Q: What does PBE give for the B20 AlPt(001) surface (4.9 Å film)?
A: The WF is 4.8 eV.

Task: estimate the PET-OMAD-S (machine-learned potential) result for Zn2Mg4S3Te3 in Cm.
Answer: average volume per atom 26 Å^3/atom

Task: estimate the SevenNet-l3i5 (machine-learned potential) result for Cl substituting for C (next to 6 Hf) in Hf3TaC4 in R-3m (1 in 16).
Answer: energy of substitution 0.7 eV

Task: estimate the PBE result for the (001) surface of CrB-type SrSi in Cmcm (12.1 Å film).
Answer: calculated E_gap 0.0 eV

Q: What does r2SCAN give for KFeSe2 in C2/c?
A: The highest spin moment of any atom is 3.335 Bohr magnetons.
Measurements on KFeSe2 (C2/c) find an ordered moment of 3 μB (powder, for Fe, neutron diffraction).

Task: estimate the r²SCAN+rVV10 result for a neutral Cu interstitial in Sn3Ge5 in Amm2 (32-atom cell, Ge-rich) (remark: doubtful: it includes the strain energy of another functional's geometry).
Answer: E_f 1.3 eV

Task: estimate the PBEsol result for the Al3Ir(111) surface in Pm-3m (13.3 Å film).
Answer: WF 4.5 eV

Task: estimate the PBEsol result for a titanium substitutional on iron in rhombohedral bismuth iron oxide (1 in 6) (remark: doubtful: the moment doesn't fit the electron count, so bands are partly filled on this k-mesh).
Answer: cell spin magnetic moment 4.378 Bohr magnetons and highest spin moment of any atom 3.428 Bohr magnetons

Q: What does LDA give for neutral zinc on the cadmium site in ordered Cd0.5Zn0.5Se in P-4m2 (32-atom cell, from the pure elements) (remark: doubtful: it includes the strain energy of another functional's geometry)?
A: The E_f is -0.2 eV.

Q: What does SCAN give for α-quartz silicon(IV) oxide (remark: doubtful: it includes the strain energy of another functional's geometry)?
A: The enthalpy of formation is -3.1 eV atom⁻¹.
Experiment gives it a formation enthalpy of -910.6 kJ/mol (298.15 K, CODATA key value).

Task: estimate the PBEsol result for neutral lithium on the sulfur site (site 3 of 3) in Ti3LiS6 in P-3m1 (40-atom cell).
Answer: electronic density of states near the Fermi level (within about 0.4 eV) 0.437 states/eV per atom

Q: What does PBE give for a 2D form of anhydrous lithium hydroxide in P4/nmm (1 layer)?
A: The ionization potential is 5.1 eV.

Task: estimate the PBEsol result for ZnCd2STe2 in P3m1.
Answer: calculated largest spacing between adjacent energy levels near the Fermi level 0.206 eV and calculated energy of the lowest unoccupied state relative to the highest occupied state 0.206 eV

Q: What does PBE give for an indium substitutional on silicon in ordered Ge0.75Si0.25 in C2/m (under +1% of biaxial strain in the (11-20) plane, 1 in 8) (remark: doubtful: it includes the strain energy of another functional's geometry)?
A: The energy of substitution is 0.8 eV.

Task: estimate the PBEsol result for VWTiHfO8 in Pm.
Answer: electronic density of states near the Fermi level (within about 0.4 eV) 0.332 states/eV per atom, spin polarization near the Fermi level 20.19 % and highest spin moment of any atom 1.419 Bohr magnetons

Task: estimate the r2SCAN result for the Mo5W2(001) surface in C2/m (10.3 Å film).
Answer: electronic density of states near the Fermi level (within about 0.2 eV) 0.796 states/eV per atom

Q: What does r²SCAN0 give for a neutral selenium monovacancy (site 3 of 7) in ordered W0.75Mo0.25Se1.75Te0.25 in Cm (24-atom cell)?
A: The calculated largest spacing between adjacent energy levels near the Fermi level is 1.694 eV and the calculated energy of the lowest unoccupied state relative to the highest occupied state is 1.694 eV.

Q: What does r²SCAN+D3(BJ) give for a 2D form of PtTe in R-3m (2 layers)?
A: The energy of cleavage is 0.7 J/m^2.

Q: What does RPBE give for LuYMg in C2?
A: The electronic density of states near the Fermi level (within about 0.4 eV) is 1.280 states/eV per atom.

Q: What does GFN1-xTB (tight binding) give for a neutral selenium monovacancy (site 2 of 4) in a sheet of Mo3TaSe8 (36-atom cell)?
A: The electronic density of states near the Fermi level (within about 0.4 eV) is 0.513 states/eV per atom.

Q: What does PBEsol give for a slab model of the (001) surface of titanium disilicide (about 8 Å thick, with Nb for the outermost Ti)?
A: The mean nearest-neighbour distance is 2.535 Å, the thickness excluding van der Waals radii is 6.494 Å and the d_NN between a substituted site and the rest of the film is 2.532 Å.

Q: What does PBE+D3(BJ) give for a 2D form of tetragonal LaOBiS2 (1 layer)?
A: The energy of cleavage is 0.7 J/m^2.

Task: estimate the PBEsol result for a neutral magnesium monovacancy in MgKP in P4/nmm (24-atom cell) (remark: doubtful: the moment doesn't fit the electron count, so bands are partly filled on this k-mesh).
Answer: cell spin magnetic moment 1.111 Bohr magnetons and highest spin moment of any atom 0.159 Bohr magnetons

Q: What does PBEsol give for the ordered Zr0.5Hf0.5Se2(100) surface in I-4m2 (7.9 Å film)?
A: The calculated E_gap is 0.4 eV.